Q: What does DFT-PBEsol give for BeCd2ZnSe4 (R3m) (remark: doubtful)?
A: The static relative permittivity is 10.7.

Q: What does DFT-r2SCAN give for CoRu3Sn8 (P422)?
A: The DOS near EF (about ±0.4 eV) is 0.617 states/eV per atom.

Task: estimate the DFT-PBEsol result for TlInCl2F4 (C2/m).
Answer: V/N 18.3 Å^3/atom

Q: What does DFT-r2SCAN give for YScAg4 (Cmmm)?
A: The E_f is -0.30 eV per atom.

Task: estimate the WC result for Ba3ZnN2O (P4/mmm).
Answer: E_f -1.08 eV per atom

Q: What does DFT-PBEsol give for ordered Hf0.5Zr0.5SnO4 (C2)?
A: The bulk modulus K is 201 GPa.

Q: What does MS0 give for NaRhF6 (R-3) (-2.4% (0001) biaxial strain)?
A: The net spin moment is 0.25 μB per atom.

Task: estimate the DFT-PBEsol result for MgCd2SbClI2 (Pm) (remark: doubtful).
Answer: mean electronic dielectric constant ε∞ 5.515 and static refractive index n(0) averaged over directions 2.349

Task: estimate the DFT-r2SCAN result for Li4AgAu3S4 (C2/m).
Answer: average nearest-neighbor distance around Ag (CN = 2) 2.401 angstrom and average nearest-neighbor distance around Au (CN = 2) 2.334 angstrom

Task: estimate the DFT-PBEsol result for KRbAuBr3F (Pm).
Answer: DOS near EF (about ±0.2 eV) 0.395 states/eV per atom, modulus of rigidity (Hill average) 7.28 GPa, Young's modulus (Voigt–Reuss–Hill average) 18.67 GPa, VRH Poisson's ratio 0.282, longitudinal wave speed cL in a polycrystal 2.261 km s⁻¹ and vt (polycrystal) 1.246 km s⁻¹

When LaTaO4 (Cmc21) at ambient pressure is measured, the volume is 13.61 Å³/atom (diffraction).
Task: estimate the vdW-DF3-opt1 result for LaTaO4 (lanthanum tantalate) (I4_1/a) (under 1.5 GPa pressure).
Answer: V/N 13.8 Å^3/atom

Task: estimate the MS-B86bl result for Ta3Pd (Cmmm).
Answer: V/N 16.9 Å^3/atom

Task: estimate the DFT (LDA) result for Sc3IrRuTl (I4/mmm).
Answer: V/N 17.7 Å^3/atom

Q: What does DD-r²SCANH give for Hg3TeS2 (C2) (on the lattice of Cd3TeS2)?
A: The calculated Eg^dir is 1.480 eV.

Q: What does DFT-PBEsol give for Sn2O3 (P21/c) (-0.75% biaxial strain in the (001) plane)?
A: The static relative permittivity is 20.7.

Q: What does evGW0@r²SCAN give for MgGa4As4Se (R3m) (lattice parameters set to MgAl4As4Se values)?
A: The calculated bandgap is 1.48 eV.

Task: estimate the DFT-HSE06 result for Sb2Se2Te (R-3m).
Answer: calculated bandgap 0.69 eV

Task: estimate the r²SCAN+rVV10 result for FeAlGa (Fdd2).
Answer: V/N 12.5 Å^3/atom

Q: What does DFT-PBEsol give for CeIrGa3 (Fmm2)?
A: The V/N is 18.6 Å^3/atom.

Task: estimate the DFT-HSE06 result for ZnAlGaSe2STe (P1) (remark: without LO-TO splitting).
Answer: highest-frequency Γ mode without LO–TO splitting 406 1/cm

Task: estimate the DFT-PBEsol result for LuAlO3 (LuAP) (R-3c) (lattice parameters set to LaAlO3 values) (remark: without LO-TO splitting).
Answer: highest-frequency Γ mode without LO–TO splitting 660 1/cm

Q: What does DFT-PBEsol give for Al6WO12 (R-3) (remark: without LO-TO splitting)?
A: The highest-frequency Γ mode without LO–TO splitting is 879 1/cm.

Q: What does r²SCAN+D3(BJ) give for ordered Ta0.25Nb0.75S2 (C2/m)?
A: The crystallographic density Dx is 5.131 g/cm³, the avg. NN distance rNN is 2.465 angstrom, the lattice constant a is 11.68 angstrom, the cell length b is 6.740 angstrom, the c is 8.293 angstrom and the cell angle beta (conventional cell) is 134.7 deg.

Q: What does DFT-HSE06 give for Ti3W2Al (P4/mmm)?
A: The E_f is -0.13 eV per atom.